Computed values

Crystal	Space group	System	Theory	Remark	Result	lab value
tetragonal Y2ZnAl	P4/mmm, tetragonal	-	r²SCAN	-	phonon-limited resistivity at 300 K 33.6 μΩ cm	-
monoclinic Ag2ZnIn2Se4S	Cm, monoclinic	-	HSE12s+SOC	-	calculated band gap 1.15 eV	-
InGa4Sb5	Imm2	-	HSE06	-	energy of formation -0.24 eV/atom	-
Ga3Al2N4P	R3m	+1% biaxial strain in the (10-10) plane, other dimensions held	v2-sregTM	-	density of states within about 0.2 eV of the Fermi level 0.069 states/eV per atom	-
monoclinic AlTaO4	C2/m, monoclinic	-	r2SCAN+D3(BJ)	doubtful: it includes the strain energy of another functional's geometry	energy of formation -3.21 eV/atom	-
monoclinic Mg3Te2S	Cc, monoclinic	-	LDA	-	calculated band gap 2.10 eV	-
orthorhombic BrCl	Cmcm, orthorhombic	biaxially strained by -0.5% in the (100) plane	r2SCAN+D3(BJ)	doubtful: it relaxed to a cell whose proportions differ from the given one's by over 8%	lowest optical phonon at the zone centre (negative if imaginary) 30.54 cm⁻¹	-
triclinic Ba2CaB2Se5S	P1, triclinic	-	SevenNet-l3i5+D3(BJ) (machine-learned potential)	-	transverse speed of sound in a polycrystal 1.722 km/s; elastic Debye temperature 193.0 K	-
rhombohedral VS2	R3m, rhombohedral	uniaxial strain ∥ [1-100]: -3.6%	SCAN+rVV10	-	net moment 0.32 μB/atom	-
Ba2AlBiO6	Fm-3m	-	r²SCAN	-	calculated band gap 0.27 eV	-
trigonal CuAu2AgIn	P3m1, trigonal	-	BEEF-vdW	-	energy of formation 0.00 eV/atom	-
rhombohedral Cd3PbSeTe3	R3m, rhombohedral	-	r2SCAN0	-	calculated band gap 2.23 eV	-
hexagonal VSi2	-	uniaxial strain ∥ [11-20]: -2.4%	LDA	-	volume 12.0 Å³/atom	unstrained VSi2 (P6422): volume 12.82 Å³/atom (diffraction)
tetragonal Ba5Bi2OTe	P4/mmm, tetragonal	-	AK13	-	mean electron mass 0.38 m_e	-
trigonal VMoSe3Te	P3m1, trigonal	-	r2SCAN+D3(BJ)	-	density of states within about 0.2 eV of the Fermi level 0.149 states/eV per atom; spin polarisation near the Fermi level 34.24 %; largest spin moment on one atom 1.175 μB	-
Ti3Rh2Pt	P4/mmm	-	SOGGA11	-	volume 15.4 Å³/atom	-
hexagonal SrPtP	P63/mmc, hexagonal	-	TPSS	-	density of states within about 0.2 eV of the Fermi level 0.531 states/eV per atom	-
cubic Co2Si	Fm-3m, cubic	under biaxial strain of +2% in the (001) plane, other dimensions fixed	GGA-PBEsol	-	density of states within about 0.2 eV of the Fermi level 1.474 states/eV per atom; mean Fermi velocity 2.896 10⁵ m/s; spin polarisation near the Fermi level -41.57 %; largest spin moment on one atom 0.302 μB; energy relative to the unstrained cell 13.02 meV/atom; mean in-plane stress, positive in tension 8.310 GPa	-
rhombohedral LaZn	R-3m, rhombohedral	-	r²SCAN	-	density 6.433 g/cm³; mean distance to the nearest neighbour 3.246 Å; mean distance from Zn to its 8 nearest neighbours 3.248 Å	-
orthorhombic ZnSbI	Cmcm, orthorhombic	-	HSE06+D3(BJ)	-	volume 32.4 Å³/atom	-
YHgO6I	P312	on the lattice of AcHgO6I	GGA-PBEsol	doubtful	static permittivity 77.6	-
Zn2Cu	P4/nmm	-	GGA-PBEsol	-	lowest optical phonon at the zone centre (negative if imaginary) 78.39 cm⁻¹	-
trigonal In7SnPb	P312, trigonal	-	PET-OMAD-S (machine-learned potential)	-	transverse speed of sound in a polycrystal 0.790 km/s; elastic Debye temperature 90.09 K	-
tetragonal Au3InBi2	I4/mmm, tetragonal	-	GGA-PBEsol	-	volume 24.1 Å³/atom	-